First-principles data

[r2SCAN+rVV10] 1T-vanadium(IV) selenide: K0 = 39 GPa; vs experimental value: bulk modulus 46.5 GPa (1T trigonal, 300 K, high-pressure powder x-ray diffraction)
[r2SCAN+rVV10] GdCuHg6Zn8Se8S8 in Cm, No. 8 (remark: the magnetic order is undecided): maximum local magnetic moment = 6.96 Bohr magnetons, μ0M = 0.11 T, E(lowest non-FM order) − E(FM) = 0.0 meV per magnetic atom
[r2SCAN+rVV10] La4Au2Bi in I-42d, No. 122: crystal density = 8.86 g/cm³, signed distance to the hull of all other phases (positive above) = 89 meV per atom, E_coh per atom = 4.68 eV per atom, total density of states (TDOS) at EF = 0.99 per eV per atom
[HSEsol] AgMg7Hg23BS32 in Cm, No. 8: calculated VBM–CBM gap = 1.1 eV
[r²SCAN] Al5O6(AsO4) in P2/m, No. 10: volume = 11 Å³/atom
[RPBE] Ni2Al2Ge(0001) surface in P3m1, No. 156: E_ads(H) from RPBE = -0.32 eV
[r²SCAN] Sc3ZrC2NH2 in R3m: crystal density = 4.31 g/cm³, signed distance to the hull of all other phases (positive above) = 30 meV per atom, E_coh per atom = 5.81 eV per atom, total density of states (TDOS) at EF = 0.13 per eV per atom
[PBE0] Ca2LaMg2Ge2O8(AsO4) in I41/acd, No. 142: magnetic moment = 0.0 Bohr magnetons per atom
[r2SCAN+U] murdochite-type Mg6MnO8: volume = 10 Å³/atom
[r²SCAN] 3C-carborundum: Wulff-averaged surface energy = 3.26 J m-2, percentage area of the main crystallographic form in the equilibrium habit = 85 %, flatness of the equilibrium crystal shape = 1, elongation ratio of the Wulff shape = 1, sphericity of the Wulff shape = 0.93, 5 nm particle formation energy = -0.029 eV per atom; vs experimental value: SiC (hexagonal, P63mc): mean surface energy 3 J/m²
[r²SCAN] BaLaTi4As4O2 in P4/mmm, No. 123: K0 = 90 GPa
[r2SCAN+rVV10] KNaMgSnSe4 in P2/c: ΔHf = -1.1 eV per atom